Calculated properties

We ran optB88-vdW on monoclinic zinc germanium diarsenide in #5 and found that its volume is 24 Å³ per atom. When ZnGeAs2 (I-42d) is measured, the volume is 22.40 Å³/atom (diffraction).

We ran DFT (r2SCAN) on MgRuIrGa in F-43m and found that its volume is 14 Å³ per atom.

We ran WC on rhombohedral PbCdS2 in #166 and found that its volume is 23 Å³ per atom.

We ran MACE-MPA-0 (machine-learned potential) on tetragonal Pd3PtSi2 in #122 and found that its volume is 16 Å³ per atom.

We ran DFT (r2SCAN) on orthorhombic Na2LiZr3Rh3Sn3 in #44 and found that its volume is 18 Å³ per atom.

When Ba3SrMg2P4 in Cm is calculated with DFT (r2SCAN), the volume is 30 Å³ per atom.

When tetragonal Ta3ZrW2 in #123 is calculated with optB86b-vdW, the volume is 18 Å³ per atom.

We ran hybrid DFT (HSE06) on tetragonal SrCdZnSi2 in #119 and found that its volume is 21 Å³ per atom.

We ran SevenNet-0 (machine-learned potential) on rhombohedral Rb4MgP2 in #166 and found that its volume is 42 Å³ per atom.

We ran hybrid DFT (HSE06) on tetragonal Sr4GeS5 in #79 (under 4 GPa) and found that its volume is 25 Å³ per atom.

When trigonal LaScPt2Ge2 in #164 is calculated with SevenNet-l3i5 (machine-learned potential), the volume is 20 Å³ per atom.

We ran r2SCAN+D3(BJ)-ATM on tetragonal ordered Rh5Zn0.5Cd0.5 in #139 and found that its volume is 14 Å³ per atom.

We ran PET-OMAD-S (machine-learned potential) on tetragonal CaRuGa2 in #123 and found that its volume is 17 Å³ per atom.

When rhombohedral ordered Ga0.25Al0.75P0.5Sb0.5 in #160 is calculated with r2SCAN+SOC, the volume is 25 Å³ per atom.

When trigonal ordered Sn1.5Si1.5Pb in #156 (+1% (10-10) biaxial strain) is calculated with DFT-PBEsol (remark: doubtful: the k-mesh, or the interpolation on it, may be too coarse), the volume is 30 Å³ per atom.

We ran DFT (r2SCAN) on rhombohedral Na3Ag3SbAs in #160 and found that its volume is 25 Å³ per atom.